DFT results

Experimentally, Gd2O2S (P-3m1) has a volume of 17.15 Å³/atom (293 K, diffraction). We ran r2SCAN meta-GGA on hexagonal GOS and found that its atomic volume is 17.2 Å³/atom. When pyrite-type zinc disulfide is calculated with r2SCAN meta-GGA, the electron polaron coupling constant α is 1.15, the polaron binding energy for electrons is 34 meV, the conduction-band polaron mass is 0.66 m_e, the α_h is 1.28, the polaron binding energy for holes is 37 meV and the polaron-renormalized hole effective mass is 0.69 m_e. We ran r2SCAN with spin–orbit coupling on conduction electrons in alpha-strontium cyanamide in Pnma and found that its S at carrier concentration 1e+18 cm⁻³ and T = 600 K is -533 uV/K, its S at carrier concentration 1e+19 cm⁻³ and T = 600 K is -336 uV/K, its S at carrier concentration 1e+20 cm⁻³ and T = 600 K is -153 uV/K and its S at carrier concentration 1e+21 cm⁻³ and T = 600 K is -40 uV/K. We ran r2SCAN+rVV10 on SrAs3 in C2/m (remark: may be too low, without LO-TO splitting) and found that its high-frequency edge of the phonon DOS is 251 cm⁻¹. When ordered MgSn0.5Ge0.5P2 in I-4 is calculated with r2SCAN meta-GGA, the mean Mg on-site force constant is 102 N/m, the mean Sn on-site force constant is 188 N/m, the mean Ge on-site force constant is 205 N/m and the mean P on-site force constant is 163 N/m. When LaMg2VN4 (lanthanum magnesium vanadium nitride) in Pmn2_1 is calculated with r2SCAN meta-GGA, the longitudinal e_max is 0.63 C/m2, the maximum longitudinal piezoelectric strain coefficient is 7.1 pC/N, the largest piezoelectric shear constant d is 16.6 pC/N, the absolute value of the hydrostatic piezoelectric charge coefficient is 1.4 pC/N, the maximum longitudinal piezoelectric voltage coefficient g_33* is 47.8 mV m/N and the maximum thickness-mode electromechanical coupling coefficient k_t² is 2.1 %. When Ni3CdN (nickel cadmium nitride) in Pm-3m is calculated with r2SCAN meta-GGA, the intrinsic resistivity at 300 K is 40.0 uOhm cm. When CdCl2-type nickel(II) chloride is calculated with r2SCAN+U+rVV10 and HSE06, the strongest IR peak position is 225 cm⁻¹, the intensity of the strongest IR band is 293 km/mol, the summed IR intensity ΣI_IR is 330 km/mol and the wavenumber of the highest-lying longitudinal polar phonon is 301 cm⁻¹. When CaCuMg30O32 in P4/mmm (at 300 K) is calculated with r2SCAN meta-GGA, the cutoff frequency for 50% of the phonon heat transport in 100 nm grains is 147 cm⁻¹ and the cutoff frequency for 90% of the phonon heat transport in 100 nm grains is 367 cm⁻¹. We ran HSE06 with spin–orbit coupling on holes in ZnSbF7 in Imma and found that its S at carrier concentration 1e+18 cm⁻³ and T = 300 K is 597 uV/K, its S at carrier concentration 1e+19 cm⁻³ and T = 300 K is 399 uV/K, its S at carrier concentration 1e+20 cm⁻³ and T = 300 K is 212 uV/K and its S at carrier concentration 1e+21 cm⁻³ and T = 300 K is 73 uV/K. When sulvanite-type Cu3NbTe4 is calculated with r2SCAN meta-GGA, the VBM shift per unit temperature at 300 K excluding lattice expansion is 0.08 meV/K, the zero-point shift ΔE_VBM without lattice expansion is 8 meV and the valence band edge shift at 300 K (fixed lattice) is 27 meV. When IrPTe in Pbca (T = 300 K) is calculated with r2SCAN meta-GGA, the lattice thermal conductivity along the a axis within a single 100 nm grain is 12 W m⁻¹ K⁻¹, the single-grain lattice thermal conductivity κ_l (b axis, 100 nm grain) is 12 W m⁻¹ K⁻¹ and the intragrain lattice thermal conductivity along c for a grain size of 100 nm is 8.0 W m⁻¹ K⁻¹. We ran HSE06 with spin–orbit coupling on free holes in ordered Hg0.5Zn0.5Te in Pmn2_1 and found that its largest ratio of power factor to scattering time at 300 K is 5.1 ×10¹⁰ W/(m K² s), its largest ratio of power factor to scattering time at 600 K is 15 ×10¹⁰ W/(m K² s) and its largest ratio of power factor to scattering time at 900 K is 26 ×10¹⁰ W/(m K² s). When Sr3Fe2(SeO3)6 in R-3c is calculated with r2SCAN+U and HSE06, the high-frequency dielectric constant is 3.30, the ionic contribution to the dielectric constant is 5.41, the refractive index (RI) is 1.82, the birefringence Δn is 0.099, the sub-gap reflectivity R is 0.084 and the high-frequency polarizability α_∞ is 45.9 Å³ per formula unit. We ran r2SCAN meta-GGA on Li14P2O3N6 in P-3 and found that its calculated minimum direct band gap is 4.62 eV. When SrLa2Cu2O6 (strontium lanthanum copper oxide) in I4/mmm is calculated with HSE06 hybrid DFT, the high-frequency dielectric constant is 4.80, the refractive index (RI) is 2.19, the birefringence Δn is 0.132, the sub-gap reflectivity R is 0.139 and the high-frequency polarizability α_∞ is 19.6 Å³ per formula unit.